formula & symmetry & system & functional & remark & result & measured \\
\hline
PbZnSeTe & R3m & - & GLLB-SC & - & electron effective mass m* 0.45 mₑ & - \\
BaMnCu2 & P4/mmm & - & PBEsol & - & ρ_calc 6.946 g/cm^3; mean nearest-neighbor separation 2.670 Å; unit-cell parameter a 3.272 Å; c lattice constant 7.133 Å; mean Cu-site bond distance (CN = 5) 2.565 Å & - \\
trigonal Ag2AlCo2P & No. 156 & - & SevenNet-l3i5 (machine-learned potential) & - & formation energy per atom -0.1 eV/atom & - \\
GeSi3 & R3m & - & PBEsol & - & theoretical bandgap energy 0.4 eV & - \\
Zn6SeTe5 & P3m1 & +2% uniaxial strain along [1-100] & HSE06@PBE & - & theoretical lowest direct band-gap energy E_dir 1.460 eV & - \\
tetragonal Br3Cl3Cs2Sn2 & No. 115 & +3.6% uniaxial strain along [100] & PBE & - & c lattice constant 11.48 Å; ρ_calc 3.559 g/cm^3; mean nearest-neighbor separation 3.115 Å; shortest bond length from Cs to its first coordination sphere 3.982 Å; distance from Cs to its farthest first-shell neighbor 4.251 Å; mean transverse strain ε_trans -0.525 % & - \\
tetragonal LiO & No. 131 & - & PBEsol & - & near-Fermi-level density of states (DOS, window half-width ≈ 0.2 eV) 0.382 states/eV per atom; mean Fermi velocity ⟨v_F⟩ 4.417 10⁵ m/s & - \\
trigonal Ag2CuSn & No. 156 & at 5 GPa & r2SCAN & - & near-Fermi-level density of states (DOS, window half-width ≈ 0.2 eV) 0.323 states/eV per atom & - \\
orthorhombic Al4AsP2Sb & No. 25 & +1.5% uniaxial strain along [100], other dimensions held & PBE & doubtful & mean electronic dielectric constant ε_∞ 9.695; polarization-averaged long-wavelength refractive index 3.114 & - \\
hexagonal AlInS3 & No. 194 & +1% uniaxial strain along [11-20] & SevenNet-l3i5 (machine-learned potential) & - & atomic volume 21 Å³ per atom & - \\
monoclinic GeO8Si3 & No. 5 & at 12 GPa & PBEsol & - & distance from Si to its farthest first-shell neighbor 1.625 Å; relative change in volume ΔV/V_0 -28.04 % & - \\
orthorhombic K3PS2Se2 & No. 42 & - & PET-OMAD-S (machine-learned potential) & - & atomic volume 29 Å³ per atom & - \\
orthorhombic BaCaO6Ti2 & No. 25 & +1.5% uniaxial strain along [010] & rigid-ion Morse (force field) & doubtful & atomic volume 12 Å³ per atom & - \\
delta2-MoN & - & - & PBEsol & - & near-Fermi-level density of states (DOS, window half-width ≈ 0.2 eV) 0.470 states/eV per atom; mean Fermi velocity ⟨v_F⟩ 7.032 10⁵ m/s & - \\
orthorhombic FeLiO4P & No. 62 & - & PBEsol & - & atomic volume 10 Å³ per atom & volume 10.40 Å³/atom (293 K, diffraction) \\
WSe2 & - & sheet & PBE & - & ionization potential (IP) 5.1 eV & - \\
Ag3Bi & Pm-3m & - & PBEsol & - & formation energy per atom 0.1 eV/atom & - \\
orthorhombic O4Sr2Zr & No. 55 & +0.5% biaxial strain in the (010) plane & MACE-MPA-0+D3(BJ) (machine-learned potential) & - & strain energy per atom 0.448 meV/atom; mean biaxial stress (tension positive) 0.938 GPa & - \\
monoclinic Hf2Si4TiZr & No. 6 & - & r2SCAN+SOC & - & near-Fermi-level density of states (DOS, window half-width ≈ 0.2 eV) 0.228 states/eV per atom & - \\
orthorhombic CN3V2W2 & No. 25 & +2% biaxial strain in the (001) plane & PBEsol & - & distance from W to its farthest first-shell neighbor 2.176 Å; (001) out-of-plane strain -1.080 % & - \\
NiSi2 & I4/mmm & - & r2SCAN & - & total DOS at the Fermi energy 0.466 states/eV per atom; mean Fermi velocity ⟨v_F⟩ 7.153 10⁵ m/s; shear modulus (VRH average) 35.37 GPa; Young's modulus (Voigt–Reuss–Hill average) 98.17 GPa; total energy relative to the CaF₂-type structure 458.0 meV/atom; isotropic Poisson ratio (VRH) 0.388 & - \\
tetragonal InO4SrV & No. 107 & - & rSCAN & - & theoretical bandgap energy 0.0 eV & - \\
trigonal Au2CuInSn & No. 156 & -4.5% biaxial strain in the (11-20) plane & r2SCAN & - & atomic volume 19 Å³ per atom & - \\
orthorhombic MoN2W & No. 25 & - & PBE & - & near-Fermi-level density of states (DOS, window half-width ≈ 0.2 eV) 0.531 states/eV per atom; mean Fermi velocity ⟨v_F⟩ 5.363 10⁵ m/s & - \\
hexagonal C2NbSi & No. 186 & at 5 GPa & optB88-vdW & - & theoretical bandgap energy 0.0 eV & - \\
monoclinic Ge3N8SiSn2 & No. 8 & +2.4% uniaxial strain along [001], other dimensions held & PW91 & - & hole effective mass m_h* harmonically averaged over directions 0.835 mₑ & - \\
CrB-type NiZr & - & at 10 GPa & PET-OMat-S (machine-learned potential) & - & atomic volume 16 Å³ per atom & NiZr (Cmcm) at ambient pressure: volume 16.65 Å³/atom (diffraction) \\
antiperovskite Ca3OPb & - & at 1 GPa & HSE03 & - & theoretical lowest direct band-gap energy E_dir 0.211 eV & - \\
ScAlO3 & R32 & +0.75% biaxial strain in the (11-20) plane & MACE-MPA-0+D3(BJ) (machine-learned potential) & - & strain energy per atom 1.223 meV/atom; mean biaxial stress (tension positive) 2.556 GPa & - \\
cubic HfIn3N4 & No. 221 & on the lattice of HfSc3N4 & MACE-MPA-0 (machine-learned potential) & without LO-TO splitting & top zone-centre optical mode 523 cm-1 & - \\
monoclinic CoHfNi2Si4 & No. 6 & -0.8% uniaxial strain along [100] & SevenNet-l3i5 (machine-learned potential) & - & atomic volume 14 Å³ per atom & - \\
fluorite-type LuH2 & Fm-3m & -2% biaxial strain in the (001) plane & PET-OMat-S (machine-learned potential) & - & strain energy per atom 3.688 meV/atom; mean biaxial stress (tension positive) -2.938 GPa & - \\